First-principles data

HSE06 hybrid DFT run on MgZnGe4O10 (C2) finished: energy of mixing from MgGe2O5 and ZnGe2O5 in the C2/c structure = 0.223 meV/atom
HSE06 hybrid DFT run on TaY3O7 (P-1, no. 2), Cl_O center (site 1 of 7), site fraction 1/28 finished: theoretical widest gap near the Fermi level = 3.860 eV, theoretical gap between filled and empty levels = 1.764 eV, net spin moment of the cell = 1 μB, largest spin moment on one atom = 0.387 μB
PBEsol+DMFT run on CrW3 (Fm-3m, no. 225), (110) facet, film 4.4 angstroms in thickness finished: largest lasting moment of a d shell in the paramagnet = 0.287 μB, largest instantaneous moment of a d shell = 2.008 μB, mass enhancement of the quasiparticles = 1.095
DFT-LDA run on Ti6CO2 (P-31m, no. 162), N_O center, site fraction 1/6 finished: density of states within about 0.4 eV of the Fermi level = 0.866 states/eV per atom
r2SCAN meta-GGA run on potassium hexachloromanganate(II) (Im-3m, no. 229), Br_Cl center, site fraction 1/18 finished: lattice constant a = 8.902 Å, mean distance from the doped site to its nearest neighbour = 2.726 Å, change in volume per atom = 0.693 %
r²SCAN+D3(BJ) run on RuFrF6 (R-3m, no. 166), (11-20) facet, film 4.1 angstroms in thickness finished: magnetic moment = 0.4 μB/atom
MS0 run on RaLi2GeSe4 (I-42m, no. 121), (100) facet, film 3.5 angstroms in thickness (remark: doubtful: it includes the strain energy of another functional's geometry) finished: surface energy = 0.4 J/m2
r²SCAN+D3(BJ) run on scandium oxychloride (Pmmn, no. 59), 2D form, 2 layers thick (remark: doubtful) finished: hole mass (harmonic mean over directions) = 0.738 m_e
vdW-DF3-opt2 run on Cu2ZnGeTe2Se2 (Fmm2) (remark: doubtful: it includes the strain energy of another functional's geometry) finished: formation energy = -0.2 eV/atom
MS1 run on In5AgS4Se4 (P-42m, no. 111), Zn_In center (next to 2 S and 2 Se), site fraction 1/10 (remark: doubtful: it includes the strain energy of another functional's geometry) finished: substitution energy = 0.5 eV
vdW-DF2 run on Ga3BN3P (P3m1), (11-20) surface, 6.4 Å film finished: electron affinity = 4.5 eV
r2SCAN meta-GGA run on In4N3As (P3m1, no. 156), (11-20) facet, film 3.7 angstroms in thickness finished: ionization potential = 5.5 eV
PBEsol+SOC run on Ga2Ni4ZrLa (P-6m2, no. 187) finished: density of states within about 0.4 eV of the Fermi level = 0.716 states/eV per atom
HISS run on Nb2Ta8C7S (Cc, no. 9), far configuration (remark: doubtful: it includes the strain energy of another functional's geometry) finished: interaction energy of the pair (negative for attraction) = -0.404 eV
N12 run on NiVGe (P2_1/m, no. 11), (001) facet, film 13.4 angstroms in thickness (remark: doubtful: it includes the strain energy of another functional's geometry) finished: surface energy = 2.9 J/m2
GGA-PBEsol run on Ga2LuLaO6 (R32, no. 155) finished: highest zone-centre vibration of the computed cell = 702.4 cm⁻¹
HSE06 hybrid DFT run on In4CuAu (P4/mmm, no. 123), (101) facet, film 11.1 angstroms in thickness finished: density of states within about 0.2 eV of the Fermi level = 0.393 states/eV per atom
r2SCAN meta-GGA run on InPdPt (C2/m, no. 12) finished: density of states within about 0.2 eV of the Fermi level = 0.303 states/eV per atom
r²SCAN+rVV10 run on In8NiMg2 (P4/mmm, no. 123), B_i^{0} center, simulation box of 33 atoms finished: density of states within about 0.4 eV of the Fermi level = 0.394 states/eV per atom
HSE06 hybrid DFT run on ZrSnS3 (Pnma, no. 62) finished: theoretical band gap = 1.7 eV [observed: band gap 1.16 eV (powder, optical measurement)]
PET-OMat-S (machine-learned potential) run on Al2C (P6_3/mmc, no. 194), Pb_Al center, site fraction 1/36 finished: substitution energy = 2.8 eV
MS-PBEl run on pentaniobium trisilicide (Fmmm, no. 69), Y_Nb center (site 3 of 3), site fraction 1/20 (remark: doubtful: it includes the strain energy of another functional's geometry) finished: substitution energy = 0.9 eV
r2SCAN meta-GGA run on Zr3Ni4Si2 (P-62m), (10-10) surface, 5.4 Å film finished: mean distance to the nearest neighbour = 2.428 Å, distance between the film's outermost nuclei = 4.144 Å, shortest distance between two atoms = 2.403 Å
DFT-LDA run on Sc5Sb3S (P6_3/mcm, no. 193), In_Sc center (8-fold site), doped with 10% indium finished: density of states within about 0.4 eV of the Fermi level = 0.735 states/eV per atom
HSE06 hybrid DFT run on GaYSe2 (R-3m, no. 166), (11-20) facet, film 4.0 angstroms in thickness finished: theoretical band gap = 2.6 eV
r2SCAN meta-GGA run on HgKS (C2/m, no. 12), (001) facet, film 14.2 angstroms in thickness finished: ionization potential = 3.2 eV
r²SCAN+D3(BJ) run on TiCuGe (I4/mmm, no. 139), Bi_Ge center, site fraction 1/18 finished: substitution energy = 2.0 eV
GGA-PBEsol run on MnCaOS (Cmc2_1, no. 36) (remark: not the ground state; without LO-TO splitting) finished: highest zone-center phonon = 530 cm-1
GGA-PBEsol run on Mn5V4Nb (P4/mmm, no. 123) finished: density of states within about 0.2 eV of the Fermi level = 0.417 states/eV per atom
HISS run on W3SeS (Cmcm, no. 63) (remark: doubtful: it includes the strain energy of another functional's geometry) finished: energy of mixing from W3S2 and W3Se2 in the I4/mmm structure = 28.65 meV/atom
r2SCAN meta-GGA run on Ga6PSb5 (P3m1, no. 156), Se_Sb center (site 4 of 5), site fraction 1/15 finished: lattice constant a = 4.241 Å, lattice constant c = 20.99 Å, mean distance from the doped site to its 4 nearest neighbours = 2.599 Å, change in volume per atom = -0.429 %
r²SCAN+D3(BJ) run on ZrTeS4 (P2/m), sheet, 1 layer (remark: doubtful) finished: hole mass (harmonic mean over directions) = 0.313 m_e